DFT results

1. ordered Si0.5Ge0.5 (P6_3/mmc, no. 194): r²SCAN electronic density of states near the Fermi level (within about 0.2 eV) 0.341 states/eV per atom, relative energy vs. the Pmma polymorph 461.1 meV per atom
2. Pb2TiSnO6 (P4/mmm, no. 123): GGA-PBE (remark: doubtful) electron effective mass m* 0.75 mₑ
3. Ga2SbCl (P-6m2, no. 187): GGA-PBE electronic density of states near the Fermi level (within about 0.2 eV) 0.238 states/eV per atom
4. Au2In3Bi (R3m): rSCAN electronic density of states near the Fermi level (within about 0.2 eV) 0.368 states/eV per atom
5. strontium titanate (SrTiO3) (P4/mbm, no. 127), +1.6% biaxial strain in (110), no Poisson relaxation: GGA-PBEsol ΔE vs. the undeformed cell 7.599 meV per atom, average in-plane stress (σxx + σyy)/2 (tensile > 0) 6.564 GPa
6. SnZnO2 (R3m, no. 160): LDA (remark: doubtful: the gap is so narrow that the bands may be inverted) electron effective mass m* 0.42 mₑ
7. Co2PtPd (Cmmm, no. 65), uniaxially strained by +1% along [001]: GGA-PBE magnetization M 1.1 Bohr magnetons per atom
8. ReSTe (P-6m2, no. 187), at a pressure of 8 GPa: PBE+D3(BJ) (remark: doubtful) maximum site-projected spin moment 0.316 μB
9. tungsten trisulfide (WS3) (P6/mmm, no. 191): PBE+D3(BJ) ρ_calc 4.237 g/cm^3, average nearest-neighbour interatomic distance 2.331 angstrom, lattice parameter a 9.043 angstrom, cell length c 4.648 angstrom, shortest W nearest-neighbor distance 2.324 angstrom
10. Ruddlesden-Popper strontium orthostannate (I4/mmm, no. 139), (001) in-plane biaxial strain of +1.5%: GGA-PBE lattice parameter a 4.181 angstrom, cell length c 12.54 angstrom, ρ_calc 5.423 g/cm^3, average nearest-neighbour interatomic distance 2.165 angstrom, smallest first-neighbour distance of oxygen 2.068 angstrom, maximum first-shell O–neighbour separation r_max 2.091 angstrom; vs measured: unstrained Sr2SnO4 (K2MgF4 type, I4/mmm): a = 4.037, c = 12.53 Å
11. rocksalt indium nitride: r²SCAN V/N 13 Å3/atom; vs measured: InN (P63mc): volume 15.39 Å³/atom (diffraction)
12. bismuth oxybromide (BiOBr) (Pnma, no. 62): r²SCAN V/N 22 Å3/atom; vs measured: BiOBr (P4/nmm): volume 20.64 Å³/atom (diffraction)